Simulation summary

formula	symmetry	system	functional	remark	result	experimental value
ordered In0.5Ga0.5AlO3	R3, rhombohedral	-	PBEsol+D3(BJ)	-	InAlO3–GaAlO3 mixing energy (R3c endmembers as reference) 12.54 meV atom⁻¹	-
SrCa3Al6O13	R3m, rhombohedral	-	rigid-ion Morse (force field)	-	volume per atom 15.0 A^3/atom	-
BiSbSTe2	R3m, rhombohedral	-	PET-OMat-S+D3(BJ) (machine-learned potential)	-	C44 20.93 GPa; Voigt-Reuss-Hill Poisson ratio ν_VRH 0.311	-
RhPbBi	Ima2	(010) surface, 13.4 Å film	revPBE	-	calculated electronic band gap 0.00 eV	-
Mg2ZrO4	I-42d, tetragonal	-	DFT-PBEsol	-	C33 97.36 GPa; C44 44.86 GPa; max. Γ phonon freq. (computed cell) 738.4 1/cm; transverse acoustic velocity vT in polycrystalline form 2.763 km s⁻¹; Debye temperature from elastic constants 387.2 K	-
fcc Al	-	-	r²SCAN+D3(BJ)	-	near-Fermi-level density of states (DOS, window half-width ≈ 0.2 eV) 0.342 states/eV per atom; mean Fermi velocity ⟨vF⟩ 15.46 10⁵ m/s	-
β-Y2Si2O7	C2/m	(110) surface, 5.4 Å film	r²SCAN+rVV10	-	surface formation energy 1.38 J/m²	-
orthorhombic GeSe	-	atomically thin sheet, 1 layer	DFT-r2SCAN	-	electron affinity (EA) 3.31 eV	GeSe (Pnma): electron affinity 4.27 eV (ionisation energy less the band gap)
SbAs	R3m, rhombohedral	neutral Sb vacancy (VSb), 32-atom cell, As-rich	MACE-MPA-0 (machine-learned potential)	-	formation enthalpy 1.09 eV	-
NbWS2Se2	P3m1	neutral S-on-W antisite, 24-atom cell, from the pure elements	DFT-PBEsol	doubtful: it includes the strain energy of another functional's geometry	formation enthalpy 5.32 eV	-
SnGeSiN4	Pm, monoclinic	Bi-for-Ge substitution (BiGe) (site 2 of 2), 1 in 4	DFT-PBEsol	doubtful	net magnetic moment of the simulation cell (spin only) 0.166 μ_B; highest spin moment of any atom 0.034 μ_B	-
Ni3Cu3Al2	P-4m2, tetragonal	Au-for-Ni substitution (AuNi) (site 2 of 3), 1 in 12	MACE-MPA-0 (machine-learned potential)	-	substitutional energy 0.56 eV	-